trigonal Se [#154], +1.6% isotropic strain within the (0001) plane | PBE+D3(BJ) | unit cell dimension a: 4.124 Å | unit cell dimension c: 5.092 Å | mass per unit volume: 5.245 g/cc | average nearest-neighbor distance: 2.437 Å | shortest Se nearest-neighbour distance: 2.437 Å | maximum distance from Se to its first-shell neighbors: 2.437 Å; vs observed: unstrained Se (hexagonal-rhombohedral, gray, P3121): density 4.8 g/cm³; unstrained Se (trigonal A8, P3121): a = 4.364, c = 4.959 Å (298 K)
MgZn$_{6}$O$_{7}$ [#12] | PBEsol | unit cell dimension a: 13.14 Å | b-axis lattice constant: 3.019 Å | unit cell dimension c: 7.386 Å | mass per unit volume: 6.462 g/cc | average nearest-neighbor distance: 2.122 Å | angle between the a and c axes of the conventional cell: 112.0 deg
FeCo$_{2}$O$_{4}$ [#74] | PBE+U | unit cell dimension a: 5.861 Å | b-axis lattice constant: 5.920 Å | unit cell dimension c: 8.322 Å
Hf$_{2}$TiVO$_{8}$ [#8], uniaxial [001] strain of -1.5% | r2SCAN | unit cell dimension a: 12.65 Å | b-axis lattice constant: 3.867 Å | unit cell dimension c: 6.635 Å | mass per unit volume: 6.208 g/cc | average nearest-neighbor distance: 1.888 Å | shortest O nearest-neighbour distance: 1.666 Å
CrMoN2 [Cm], +1.2% biaxial strain in the (100) plane | PBEsol | unit cell dimension a: 9.518 Å | b-axis lattice constant: 5.597 Å | unit cell dimension c: 5.437 Å | mass per unit volume: 8.071 g/cc | strain along the (100) plane normal: -0.887 %
GeSiO$_{4}$ [#3], uniaxial [001] strain of -0.5% | r2SCAN | unit cell dimension a: 5.533 Å | b-axis lattice constant: 4.957 Å | unit cell dimension c: 8.549 Å | mass per unit volume: 3.499 g/cc | average nearest-neighbor distance: 1.651 Å | shortest O nearest-neighbour distance: 1.616 Å
fcc Ni | PBEsol | unit cell dimension a: 3.462 Å | mean Ni-site bond distance (CN = 12): 2.448 Å; vs observed: a = 3.52 Å (cubic, 300 K)
BaSrO2 [P4/mmm], at 3 GPa | PBEsol | unit cell dimension a: 3.748 Å | unit cell dimension c: 5.295 Å | mass per unit volume: 5.735 g/cc | average nearest-neighbor distance: 2.648 Å | shortest Ba nearest-neighbour distance: 2.648 Å | maximum distance from Ba to its first-shell neighbors: 2.650 Å
Ga$_{3}$Al$_{2}$N$_{5}$ [#160], +0.75% isotropic strain within the (0001) plane | r2SCAN | unit cell dimension a: 3.171 Å | unit cell dimension c: 38.45 Å | mass per unit volume: 4.957 g/cc | average nearest-neighbor distance: 1.921 Å | shortest Ga nearest-neighbour distance: 1.944 Å | maximum distance from Ga to its first-shell neighbors: 1.965 Å
BiTeCl [#186], +3% isotropic strain within the (0001) plane | PBE+D3(BJ) | unit cell dimension a: 4.371 Å | unit cell dimension c: 11.98 Å | mass per unit volume: 6.233 g/cc | average nearest-neighbor distance: 3.008 Å | shortest Cl nearest-neighbour distance: 2.990 Å | maximum distance from Cl to its first-shell neighbors: 2.990 Å; vs observed: BiTeCl (hexagonal layered low-pressure phase, P63mc): a = 4.245, c = 12.399 Å (single crystal, single-crystal XRD)
CoNiI$_{4}$ [#12], +1% isotropic strain within the (100) plane | rev-vdW-DF2 | unit cell dimension a: 12.94 Å | b-axis lattice constant: 3.916 Å | unit cell dimension c: 6.762 Å | mass per unit volume: 6.162 g/cc | average nearest-neighbor distance: 2.670 Å | shortest Co nearest-neighbour distance: 2.647 Å
HfTiO4 [Pc], +1% uniaxial strain along [100] | PBE | unit cell dimension a: 5.026 Å | b-axis lattice constant: 4.967 Å | unit cell dimension c: 5.357 Å | mass per unit volume: 7.263 g/cc | average nearest-neighbor distance: 1.928 Å | shortest O nearest-neighbour distance: 1.847 Å; vs observed: unstrained HfTiO4 (Pbcn): density 7.21 g/cm³
Au$_{2}$CuSn$_{3}$ [#36], -1% isotropic strain within the (001) plane | PBE | unit cell dimension a: 4.291 Å | b-axis lattice constant: 22.46 Å | unit cell dimension c: 5.490 Å | mass per unit volume: 10.21 g/cc | average nearest-neighbor distance: 2.758 Å | shortest Au nearest-neighbour distance: 2.738 Å
Ge$_{2}$ZrNbO$_{6}$ [#25] | PBEsol | unit cell dimension a: 3.966 Å | b-axis lattice constant: 7.975 Å | unit cell dimension c: 4.248 Å | mass per unit volume: 5.259 g/cc | average nearest-neighbor distance: 1.987 Å
La$_{2}$VCrO$_{6}$ [#123] | PBE | unit cell dimension a: 3.893 Å | unit cell dimension c: 7.869 Å | mass per unit volume: 6.637 g/cc | average nearest-neighbor distance: 2.107 Å
AuCuPb4Sn4 [C2] | PBE | unit cell dimension a: 6.828 Å | b-axis lattice constant: 11.92 Å | unit cell dimension c: 6.737 Å | mass per unit volume: 9.473 g/cc | average nearest-neighbor distance: 2.858 Å | angle between the a and c axes of the conventional cell: 90.16 deg
MnIrB$_{2}$P$_{2}$ [#1], 4 GPa | PBEsol (remark: doubtful: the cells may differ in a second way, such as a distortion that only some of them made, so their differences needn't come from the stated change) | unit cell dimension a: 3.378 Å | b-axis lattice constant: 4.064 Å | unit cell dimension c: 5.021 Å | mass per unit volume: 8.274 g/cc | average nearest-neighbor distance: 2.077 Å | shortest Ir nearest-neighbour distance: 2.134 Å
orthorhombic MgGeN2 [Pna21] | LDA | unit cell dimension a: 5.457 Å | b-axis lattice constant: 6.562 Å | unit cell dimension c: 5.133 Å | mass per unit volume: 4.515 g/cc | average nearest-neighbor distance: 1.899 Å | shortest N nearest-neighbour distance: 1.841 Å; vs observed: a = 5.494, b = 6.611, c = 5.166 Å (wurtzite-derived orthorhombic, powder, on the paper's own axes), density 4.41 g/cm³ (X-ray density, X-ray powder diffraction)
cubic KCdF$_{3}$ [#221], 3 GPa | r2SCAN | unit cell dimension a: 4.326 Å | mass per unit volume: 4.278 g/cc | average nearest-neighbor distance: 2.342 Å | shortest K nearest-neighbour distance: 3.059 Å | maximum distance from K to its first-shell neighbors: 3.059 Å | ΔV/V$_{0}$: -4.048 %
hexagonal La$_{2}$O$_{3}$ [#164], uniaxial [0001] strain of -1% | PBE | unit cell dimension a: 3.947 Å | unit cell dimension c: 6.121 Å | mass per unit volume: 6.550 g/cc | average nearest-neighbor distance: 2.444 Å | shortest La nearest-neighbour distance: 2.371 Å | maximum distance from La to its first-shell neighbors: 2.734 Å; vs observed: unstrained La2O3 (La2O3 type (D5_2), P-3m1): a = 3.93, c = 6.11 Å; unstrained La2O3 (P-3m1): density 6.51 g/cm³ (approximate)
orthorhombic BaTiO$_{3}$, -3% isotropic strain within the (001) plane | PBE | unit cell dimension a: 3.853 Å | b-axis lattice constant: 5.601 Å | unit cell dimension c: 5.924 Å | mass per unit volume: 6.058 g/cc | average nearest-neighbor distance: 2.047 Å | shortest Ba nearest-neighbour distance: 2.749 Å; vs observed: BaTiO3 (Amm2): a = 3.99, b = 5.669, c = 5.682 Å (diffraction, on the paper's own axes); unstrained BaTiO3 (P4mm): density 6 g/cm³ (300 K)
KCo$_{2}$Zn$_{9}$ [#191] | r2SCAN | unit cell dimension a: 8.003 Å | unit cell dimension c: 3.748 Å | mass per unit volume: 5.953 g/cc | average nearest-neighbor distance: 2.496 Å | shortest K nearest-neighbour distance: 3.538 Å | maximum distance from K to its first-shell neighbors: 4.002 Å
hexagonal Rb$_{3}$As, -1% isotropic strain within the (0001) plane | PBE | unit cell dimension a: 6.112 Å | unit cell dimension c: 10.93 Å | mass per unit volume: 3.113 g/cc | average nearest-neighbor distance: 3.561 Å | shortest Rb nearest-neighbour distance: 3.529 Å | maximum distance from Rb to its first-shell neighbors: 3.993 Å; vs observed: unstrained Rb3As (Na3As type, P63/mmc): a = 6.05 Å
RuPd2NiSi4 [Pm], +2.4% uniaxial strain along [100] | PBEsol | unit cell dimension a: 5.732 Å | b-axis lattice constant: 3.079 Å | unit cell dimension c: 6.148 Å | mass per unit volume: 7.422 g/cc | average nearest-neighbor distance: 2.373 Å | shortest Ni nearest-neighbour distance: 2.320 Å